formula  symmetry  method  K0 [GPa]  experiment
Cr3PtN  #115  DFT-r2SCAN  165  -
TiCrPt6  #194  DFT-r2SCAN  247  -
Al4CON2  Pmn21  DFT-r2SCAN  186  -
B2PS  #164  r2SCAN+rVV10  77  -
Zr3B2P8O24F10  #2  r2SCAN+rVV10  24  -
Mn3Co6Ge2P  P-3m1  DFT-r2SCAN  218  -
LiNbO3-type FeInO3  R3c  DFT-r2SCAN  181  -
CrWO4  Cmmm  r2SCAN+U  245  -
Ta2TcO7  #119  DFT-r2SCAN  223  -
MgScZrN3  #156  DFT-r2SCAN  191  -
Rb2Ti2C9S4  #164  DFT-r2SCAN  64  -
Mn4Sn  #87  DFT-r2SCAN  77  -
Ba2Ni2O5  #141  DFT-r2SCAN  89  -
LiLa2V3O6(CO3)2  #2  DFT-r2SCAN  86  -
NaMoGeP3  #156  r2SCAN+rVV10  70  -
Sr4Sb2O9  #150  DFT-r2SCAN  83  -
AgMo2AsS3  Pm  r2SCAN+rVV10  56  -
B6As  Cmcm  DFT-r2SCAN  191  B6As (R-3m): bulk modulus = 150 GPa (powder, 300 K, synchrotron X-ray diffraction in a diamond anvil cell)
SrMnGe  #129  DFT-r2SCAN  36  -
Co6BeSi12  #8  DFT-r2SCAN  180  -
zinc-blende CrTe  -  DFT-r2SCAN  47  CrTe (P63/mmc): bulk modulus = 45.2 GPa
Mn3PdC  #221  DFT-r2SCAN  131  -
Fe4GaS8  #216  DFT-PBEsol  91  -
FeF3  P63/mmc  r2SCAN+U  108  FeF3 (R-3c): bulk modulus = 12 GPa (powder, high-pressure energy-dispersive X-ray diffraction)